Calculated properties

We ran r2SCAN+rVV10 on In₂ZrF₆ in P3̄m1 (ε_biax = -1.2% in the (0001) plane) and found that its theoretical min. direct gap is 3.835 eV.
When GeSi₁₀C in P3m1 ((0001)-plane biaxial strain: -3%, cell clamped out of plane) is calculated with HSE12s, the theoretical min. direct gap is 0.150 eV, the strain energy Es is 28.00 meV/atom and the mean in-plane normal stress in the tension-positive convention is -8.556 GPa.
We ran r²SCAN on GaAl₃Sb₃As in Pmm2 (ε_biax = -0.75% in the (100) plane) and found that its theoretical min. direct gap is 0.924 eV.
In the lab, unstrained GeBi2Te4 (R-3m) shows a band gap of 0.2 eV. We ran HSE on GeBi₂Te₄ in R3̄m (-3.6% strain along [11̄00], no Poisson relaxation) and found that its theoretical min. direct gap is 0.869 eV.
We ran M11 on NaLi₂P in R3m and found that its theoretical min. direct gap is 5.073 eV.
When Ge₃SiO₈ in R3̄ is calculated with M06-2X, the theoretical min. direct gap is 8.071 eV.
When CsI₂ in C2/m (ε_biax = -1% in the (100) plane) is calculated with DD-r2SCANH, the theoretical min. direct gap is 3.205 eV.
When tetragonal SiS2 in I-42d (-1.6% biaxial strain in the (110) plane) is calculated with PBEsol+D3(BJ), the theoretical min. direct gap is 3.121 eV.
When MoO3 (orthorhombic alpha-MoO3, Pnma) is measured, the smallest direct gap is 3.2 eV (nanostructure, diffuse reflectance spectroscopy). We ran DD-r2SCANH on beta′-MoO3 in P21/c (+2% biaxial strain in the (001) plane) and found that its theoretical min. direct gap is 2.825 eV.
As measured, unstrained CuAlTe2 (I-42d) has a band gap of 2.06 eV. We ran r2SCAN0 on CuAlTe2 in I-42d (+1.5% biaxial strain in the (100) plane) and found that its theoretical min. direct gap is 3.126 eV, its strain energy Es is 2.702 meV/atom and its mean in-plane normal stress in the tension-positive convention is 1.075 GPa.
We ran GFN1-xTB (tight binding) on Ag₂TeI₄ in I4/m (ε_biax = -1.6% in the (100) plane) and found that its theoretical min. direct gap is 2.473 eV.
When AgPbSeF in P4/nmm (-1% biaxial strain in the (001) plane) is calculated with HSE, the theoretical min. direct gap is 2.404 eV.
Measurements on MgGeN2 (Pna21) find a band gap of 4.28 eV (film, optical transmittance). We ran r²SCAN on MgGeN2 in R-3m (-1% uniaxial strain along [11-20]) and found that its theoretical min. direct gap is 3.480 eV.
We ran HSE on elpasolite Cs₂KAlF₆ and found that its theoretical min. direct gap is 9.001 eV.
We ran BLYP on RbLiSnCl6 in P312 (at 2 GPa) and found that its theoretical min. direct gap is 3.090 eV.
When Ag₄ZrTe₃S in Cm (in the unit cell of Ag₄TiTe₃S) is calculated with r²SCAN, the theoretical min. direct gap is 1.990 eV.
We ran HSE on Cs2PbZn2O4 in C2/m and found that its theoretical min. direct gap is 2.993 eV.
When Cs₂TlTaSe₄ in I4̄2m is calculated with DD-r2SCANH, the theoretical min. direct gap is 4.111 eV.
We ran r2SCAN0 on ZrSiC2 in P3m1 (+2.4% biaxial strain in the (0001) plane) and found that its theoretical min. direct gap is 2.423 eV.
When yttrium(III) telluride (Y₂Te₃) in Fddd is calculated with DD-RSH-CAM, the theoretical min. direct gap is 1.414 eV.
When CuInSe2 (chalcopyrite, I-42d) at ambient pressure is measured, the band gap is 1.0 eV (direct). When CuInSe2 in Pm (at 0.5 GPa) is calculated with r2SCAN+D3(BJ), the theoretical min. direct gap is 0.462 eV.
When ScAl2CNO in R-3m (-1.5% uniaxial strain along [11-20]) is calculated with HSE, the theoretical min. direct gap is 1.731 eV, the strain energy Es is 2.773 meV/atom and the stress along the uniaxial loading direction (positive for tension) is -5.417 GPa.
When MgCdSe₂ in P4̄m2 is calculated with DD-RSH-CAM, the theoretical min. direct gap is 2.905 eV.
We ran GGA-PBEsol on RbMgSbCl₆ in P312 (in the unit cell of RbMgSbBr₆) and found that its theoretical min. direct gap is 3.445 eV.
When Be₂CdZn₂S₅ in R3m (under an applied pressure of 8 GPa) is calculated with HSE, the theoretical min. direct gap is 3.366 eV.
When Cd₂SnTe₂Se₂ in P2 (under an applied pressure of 6 GPa) is calculated with HSE, the theoretical min. direct gap is 0.938 eV.
When InGaPAs in P3m1 (+1.6% biaxial strain in the (10-10) plane) is calculated with r2SCANh, the theoretical min. direct gap is 0.726 eV.
We ran rev-vdW-DF2 on 1T-hafnium disulfide in P3̄m1 (-4.5% [112̄0] uniaxial strain) and found that its theoretical min. direct gap is 1.320 eV.
In the lab, unstrained MgO (Fm-3m) shows a band gap of 7.8 eV (direct). We ran optPBE-vdW on magnesium oxide (MgO) in Fm3̄m (+1% [001] uniaxial strain) and found that its theoretical min. direct gap is 4.663 eV.
When Na₃In₃SeS₅ in P31m is calculated with HSE, the theoretical min. direct gap is 2.831 eV.
We ran DFT-LDA on PNO in Cc and found that its theoretical min. direct gap is 5.523 eV.
Experimentally, CdS (F-43m) has a band gap of 2.5 eV (cubic, 298 K). We ran PBEsol+D3 on zincblende cadmium sulfide and found that its theoretical min. direct gap is 0.900 eV.